Lu<sub>2</sub>GeMoO<sub>8</sub> (I-4), on the lattice of La2GeMoO8 by mTASK -> calculated band gap 3.1 eV
Cu2TlBSe4 (I-4) by hybrid DFT (HSE06) -> mean electron mass 0.11 electron masses
ZrPd6Sb (P4/mmm) by DFT (PBEsol) -> elastic constant C33 260.6 GPa, elastic constant C44 87.99 GPa, Poisson's ratio (Hill average) 0.338, longitudinal speed of sound in a polycrystal 4.936 km/s, transverse speed of sound in a polycrystal 2.443 km/s, elastic Debye temperature 325.6 K
Mg6NiPtPd4 (I4/mmm) by DFT (PBEsol) -> lowest optical phonon at the zone centre (negative if imaginary) 82.79 cm⁻¹
MoRb2OBr5 (No. 107), lattice parameters set to Cs2MoOBr5 values by DFT (r2SCAN) -> net moment 0.1 μB per atom
PdSrSb (P-6m2) by DFT (r2SCAN) -> energy of formation -1.0 eV per atom
ordered AuBr<sub>0.5</sub>I<sub>0.5</sub> (P-42<sub>1</sub>m), +0.5% uniaxial strain along [110] by PET-MAD-S 1.6+D3(BJ) (machine-learned potential) (remark: without LO-TO splitting) -> top optical phonon 229 cm⁻¹
ZrYBa<sub>2</sub>O<sub>6</sub> (C2/m), +2.4% biaxial strain in the (001) plane by DFT (PBEsol) -> lowest optical phonon at the zone centre (negative if imaginary) 29.65 cm⁻¹
PtIrO<sub>4</sub> (Cmmm) by hybrid DFT (HSE06) (remark: doubtful: the cells may be in different spin or electronic states, so their differences needn't come from the stated change) -> calculated band gap 0.0 eV
PtTeO<sub>3</sub> (P2<sub>1</sub>/m) by r²SCAN+rVV10 -> energy of formation -0.8 eV per atom
PtIrSr<sub>2</sub>N<sub>2</sub> (Pmmm) by DFT (PBEsol) -> bulk modulus 116 GPa
InCuPtSc (F-43m), on the lattice of ScPtPdIn by DFT (r2SCAN) (remark: without LO-TO splitting) -> top optical phonon 213 cm⁻¹
ordered CaAuP<sub>0.5</sub>Sb<sub>0.5</sub> (P3m1), at 1 GPa by HSEsol+SOC -> volume 22 Å³ per atom
AuLaOSe (P4/nmm) by DFT (PBEsol) -> hole mass (harmonic mean over directions) 0.292 m_e
TiCu2Ir (P4mm), on the lattice of TiCu2Al by TM -> density of states within about 0.2 eV of the Fermi level 0.774 states/eV per atom, mean Fermi velocity 3.017 10⁵ m/s
Ir<sub>2</sub>B<sub>3</sub> (P6<sub>3</sub>/mmc) by DFT (r2SCAN) -> volume 10 Å³ per atom
Al<sub>2</sub>RuTi (Fm-3m) by PBEsol+SOC -> density of states within about 0.2 eV of the Fermi level 1.108 states/eV per atom, largest spin moment on one atom 0.350 μB, largest orbital moment on one atom, in size 0.012 μB
L12 CrNi3 (Pm-3m) by SCAN+rVV10 -> density of states within about 0.2 eV of the Fermi level 1.009 states/eV per atom, mean Fermi velocity 2.308 10⁵ m/s, spin polarisation near the Fermi level 72.71 %, largest spin moment on one atom 2.737 μB
ordered AlSi<sub>0.25</sub>Ge<sub>0.75</sub>P (Cm), -2% biaxial strain in the (001) plane by DFT (r2SCAN) -> longest distance from Al to its first shell of neighbours 2.457 Å, strain normal to the (001) plane 1.142 %
TiHfCN (Pmma) by hybrid DFT (HSE06) (remark: doubtful: it includes the strain energy of another functional's geometry) -> energy of formation -1.2 eV per atom
L10 MnPd (P4/mmm) by DFT (r2SCAN) -> density of states within about 0.4 eV of the Fermi level 0.323 states/eV per atom, largest spin moment on one atom 4.246 μB [experiment: MnPd (CuAuI type, P4/mmm): ordered moment = 4.4 μB (for Mn, 298 K, neutron diffraction)]
Mo<sub>2</sub>BGa (P6<sub>3</sub>/mmc) by r²SCAN+SOC -> volume 14 Å³ per atom
MoSi2-type Ti2Pd (I4/mmm) by vdW-DF3-opt2 -> volume 16 Å³ per atom [experiment: volume = 16.00 Å³/atom (diffraction)]
ZrAl2 (P6/mmm) by rMS-RPBEl (remark: doubtful) -> mean Fermi velocity 6.266 10⁵ m/s